Formula & Symmetry & System & lab value & Functional & Remark & Result \\
\hline
Mo$_{4}$SSe$_{3}$Te$_{4}$ & P3m1 & point defect Sb$_{Te}$ (site 4 of 4), 1/12 substitution & - & r2SCAN & - & computed gap between filled and empty levels 0.000 eV \\
Ba$_{2}$SrZr$_{2}$SnO$_{9}$ & Cmmm & point defect F$_{O}$ (site 2 of 4), 1/18 substitution & - & PBE & - & computed widest gap near the Fermi level 2.660 eV; computed gap between filled and empty levels 0.000 eV \\
NiAs-type VP & P6$_{3}$/mmc & (11-20) surface, thickness t = 12.4 Å & - & PET-OMAD-S (machine-learned potential) & - & surface energy 2.15 J/m2 \\
α-WO$_{3}$ & P4/nmm & point defect F$_{O}$ (next to 1 W), -0.8% biaxial strain in the (001) plane, 1/24 doping & - & LDA & - & lattice constant a 5.263 Å; lattice constant c 3.888 Å; mean distance from the doped site to its nearest neighbour 1.970 Å; change in volume per atom -0.347 % \\
Si$_{5}$C & P3m1 & point defect N$_{C}$, 1/4 substitution & - & PBE & - & substitution energy -0.94 eV \\
Cd$_{3}$Zn$_{2}$Se$_{4}$Te & Cm & (010) surface, thickness t = 6.5 Å & - & SCAN & - & ionization energy 5.83 eV \\
HSnPO3 & Cc & - & - & r2SCAN+rVV10 & - & computed smallest direct gap 3.975 eV \\
NiAl2O4 & Fd-3m & Sb substituting for Ni, 1 in 4 & - & PBEsol & - & mean distance from the doped site to its 4 nearest neighbours 2.100 Å; change in volume per atom 4.871 % \\
MoSiC$_{2}$ & P3m1 & (11-20) surface, thickness t = 4.6 Å & - & r2SCAN+rVV10 & doubtful: it includes the strain energy of another functional's geometry & surface energy 2.26 J/m2 \\
TiVO4 & Cmmm & neutral V vacancy, 24-atom cell & - & PBEsol & doubtful & density of states within about 0.4 eV of the Fermi level 0.214 states/eV per atom \\
Ta4Zn5 & I4/mmm & - & - & PBE & - & density of states within about 0.4 eV of the Fermi level 0.496 states/eV per atom \\
BaSrF4 & R-3m & - & - & PBE & - & formation energy -3.89 eV/atom \\
Si$_{3}$C & R3m & (11-20) surface, thickness t = 9.9 Å & - & r2SCAN & - & work function 4.90 eV \\
PdSe2 & Pa-3 & Co substituting for Pd, 1 in 8 & - & PBE & - & density of states within about 0.4 eV of the Fermi level 0.581 states/eV per atom \\
orthorhombic SiP2 & Pbam & - & - & LDA & - & hole mass (harmonic mean over directions) 0.645 m_e \\
HgZnSSe & P3m1 & neutral Se-on-S antisite, 36-atom cell & - & HSE06 & - & computed widest gap near the Fermi level 0.929 eV; computed gap between filled and empty levels 0.929 eV \\
WMoS3Te & Pm & sheet, 2 layers & - & r2SCAN+rVV10 & doubtful & electron affinity 5.35 eV \\
cubic perovskite CaZrO$_{3}$ & - & - & - & HSE06 & - & computed widest gap near the Fermi level 4.893 eV; computed gap between filled and empty levels 4.893 eV \\
Cd2Zn3S3Se2 & R3m & - & - & LDA & - & lattice constant a 3.950 Å; lattice constant c 48.83 Å; density 5.098 g/cm³; mean distance to the nearest neighbour 2.398 Å; shortest distance between two atoms 2.285 Å \\
CsCl & - & (001)-oriented film, roughly 14 Å in thickness, outermost Cs sites occupied by Ag & - & optB88-vdW & - & electron affinity 5.14 eV \\
CoNiGeSi & Pmc2$_{1}$ & (010) surface, thickness t = 17.4 Å & - & PBE & - & work function 4.25 eV \\
alpha-PbF$_{2}$ & - & (001) surface, thickness t = 15.7 Å & bulk PbF2 (phase not stated): band gap = 5.8 eV (300 K) & RPBE & - & computed band gap 4.39 eV \\
HfOS & P2$_{1}$3 & neutral point defect V$_{Hf}$, vs. pure elements, 24 atoms/cell & - & PBEsol & - & formation energy 12.08 eV \\
ε-GaTe & - & - & GaTe (P63/mmc): smallest direct gap = 1.45 eV (film, optical transmission) & HSE06@PBE & - & computed smallest direct gap 1.029 eV \\
Hf$_{2}$CN & P-3m1 & - & - & WC & - & density of states within about 0.2 eV of the Fermi level 0.286 states/eV per atom; mean Fermi velocity 5.546 10⁵ m/s \\
LaYO3 & C2/m & (010) surface, 5.7 Å film & - & HSE06@PBE & - & computed band gap 3.79 eV \\
LiMnAs & P4/nmm & Zn substituting for Li, 1 in 8 & - & PBEsol & - & net spin moment of the cell 0.000 μB; largest spin moment on one atom 3.305 μB \\
GdCuAs$_{2}$ & P4/nmm & (100) surface, thickness t = 3.9 Å & - & PBE & - & surface energy 0.92 J/m2 \\
Ti$_{4}$AlC$_{2}$As & P-6m2 & neutral point defect V$_{Al}$, vs. pure elements, 32 atoms/cell & - & SevenNet-0 (machine-learned potential) & - & formation energy 2.20 eV \\
Ti$_{8}$C$_{5}$ & R-3m & point defect B$_{C}$ (site 2 of 3), 1/10 substitution & - & PBEsol & - & density of states within about 0.4 eV of the Fermi level 0.543 states/eV per atom \\
NaCuAs & P6$_{3}$/mmc & - & - & PBE & - & lattice constant a 4.056 Å; lattice constant c 8.937 Å; density 4.212 g/cm³; mean distance to the nearest neighbour 2.640 Å; shortest distance between two atoms 2.341 Å \\
Al$_{2}$SbP & P-4m2 & - & - & HSE06 & - & computed band gap 1.28 eV \\